Simulation summary

[r²SCAN] orthorhombic As3 Ga4 P1 (Amm2), +3% biaxial strain parallel to (001), zero out-of-plane strain: mean distance to the nearest neighbour = 2.457 Å, shortest distance from P to its first shell of neighbours = 2.431 Å, longest distance from P to its first shell of neighbours = 2.453 Å
[LDA] hexagonal Ga1 In1 S2 (P6_3mc): formation energy = -0.6 eV/atom
[PBE] rock salt zinc oxide (Fm-3m), (001) biaxial strain, ε = -0.5%: energy relative to the unstrained cell = 0.436 meV/atom, mean in-plane stress, positive in tension = -1.444 GPa
[PBEsol] B1 gallium nitride: bulk modulus = 232 GPa [experiment: bulk modulus 208 GPa (NaCl type, high-pressure phase, equation-of-state fit, high-pressure X-ray diffraction)]
[r²SCAN] MoReS4, sheet, +1% uniaxial strain along a shortest lattice vector: calculated band gap = 0.0 eV
[WC] orthorhombic Re1 Ru2 Si2 Y1 (Cmmm), under uniaxial strain of +2% in the [100] direction (remark: doubtful): density of states within about 0.2 eV of the Fermi level = 0.811 states/eV per atom
[rVV10] tetragonal gallium antimonide (GaSb) (I4mm), at 1.5 GPa: volume = 26 Å³/atom
[PBEsol] hexagonal Hg1 S2 Zn1 (P6_3mc), using the HgZnSe2 cell parameters: shear modulus (Hill average) = 21.57 GPa, Young's modulus (Hill average) = 52.94 GPa, elastic constant C11 = 58.91 GPa, elastic constant C12 = 20.89 GPa, elastic constant C13 = 13.42 GPa, elastic constant C33 = 78.31 GPa
[mBJ] cubic Ba2 O6 Sn1 Ti1 (Fm-3m): electron effective mass = 0.49 m_e
[PBEsol] Sb2O3 (Fdd2): hole mass (harmonic mean over directions) = 1.040 m_e
[PBE+D4] CdZn3O4 (I-42m), on the lattice of MgZn3O4: electron effective mass = 0.08 m_e
[PET-MAD-S 1.6 (machine-learned potential)] tetragonal Pb5 S1 Te4 (I4/mmm): elastic constant C44 = 9.74 GPa, Poisson's ratio (Hill average) = 0.282, longitudinal speed of sound in a polycrystal = 2.919 km/s, transverse speed of sound in a polycrystal = 1.609 km/s, elastic Debye temperature = 165.6 K
[r²SCAN+rVV10] monoclinic nickel phosphorus trisulfide (NiPS3) (C2/m), (001) biaxial strain, ε = -1%: hole mass (harmonic mean over directions) = 0.985 m_e, largest spin moment on one atom = 1.343 μB, energy relative to the unstrained cell = 2.373 meV/atom, mean in-plane stress, positive in tension = -1.967 GPa [experiment: unstrained NiPS3 (monoclinic layered honeycomb, C2/m): ordered moment 1.05 μB (for Ni, quoted from earlier experiment)]
[r²SCAN] tetragonal Pt2 Si2 Th1 (P4/nmm), (001) biaxial strain, ε = -1%: density of states within about 0.2 eV of the Fermi level = 0.307 states/eV per atom, energy relative to the unstrained cell = 2.547 meV/atom, mean in-plane stress, positive in tension = -2.415 GPa
[r²SCAN] monoclinic O4 Si1 Sn1 (P2_1): mean distance from the Sn site to its 4 nearest neighbours = 1.931 Å
[PBEsol] orthorhombic Co2 Ni5 (Immm), under uniaxial strain of +1% in the [100] direction: density of states within about 0.2 eV of the Fermi level = 1.288 states/eV per atom, spin polarisation near the Fermi level = -74.93 %, largest spin moment on one atom = 1.647 μB, energy relative to the unstrained cell = 0.941 meV/atom, uniaxial stress, positive in tension = 2.882 GPa
[PET-MAD-S 1.6 (machine-learned potential)] tetragonal Cl4 I1 Rb5 (P4/mmm): formation energy = -2.0 eV/atom
[PBEsol] orthorhombic As2 In3 P1 (Imm2): bulk modulus = 59 GPa
[LDA] wurtzite SiGe: lattice constant a = 3.875 Å, lattice constant c = 6.405 Å, density = 4.016 g/cm³, mean distance to the nearest neighbour = 2.378 Å
[r²SCAN] Sc5InN6 (P2/m), -2% uniaxial strain along [010]: volume = 11 Å³/atom
[PBE] rhombohedral Ag6 Bi1 Sb1 Se6 (R3), under +1.5% shear between [11-20] and [1-100]: hole mass (harmonic mean over directions) = 0.476 m_e, energy relative to the unstrained cell = 0.214 meV/atom, shear stress = 0.179 GPa
[PET-MAD-S 1.6 (machine-learned potential)] cubic Ni1 Se1 Sn1 (P2_13), (111) biaxial strain, ε = -2%: volume = 18 Å³/atom
[GFN1-xTB (tight binding)] trigonal C8 Ge1 Si7 (P3m1): calculated band gap = 2.4 eV
[MACE-MPA-0 (machine-learned potential)] trigonal Cu1 Mg2 O3 (P-3m1): elastic constant C11 = -125.6 GPa, elastic constant C12 = 516.6 GPa, elastic constant C13 = 93.37 GPa, elastic constant C33 = 289.4 GPa, elastic constant C44 = -1284 GPa
[r²SCAN+rVV10] tungsten ditelluride (WTe2), free-standing 2D crystal, in-plane uniaxial ε = +1.6%, ⊥ shortest lattice translation: ionization potential = 4.9 eV
[PBE+D3(BJ)] 1T-nickel ditelluride (remark: without LO-TO splitting): highest zone-center phonon = 222 cm-1
[PET-OMAD-S (machine-learned potential)] orthorhombic Ir1 Ni1 Si2 (Pmm2): volume = 12 Å³/atom
[Stillinger-Weber (force field)] trigonal Hg8 S7 Se1 (P3m1): bulk modulus = 66 GPa
[MACE-MPA-0+D3(BJ) (machine-learned potential)] orthorhombic Cu2 K1 O4 Rb1 (Amm2) (remark: doubtful: it relaxed to a cell whose proportions differ from the given one's by over 8%): volume = 18 Å³/atom
[PBEsol] rhombohedral Al1 Cu1 In1 O4 (R3m): magnetic moment = 0.1 μB/atom
[r²SCAN] TiO2(B) (C2/m), -2% uniaxial strain along [010]: calculated smallest direct gap = 3.457 eV [experiment: unstrained TiO2 (anatase, I41/amd): smallest direct gap 3.5 eV]
[LDA] tetragonal Cs2 F4 Hg1 (I4/mmm), (001) biaxial strain, ε = -3%: lowest optical phonon at the zone centre (negative if imaginary) = 47.53 cm⁻¹, mean electronic relative permittivity = 2.965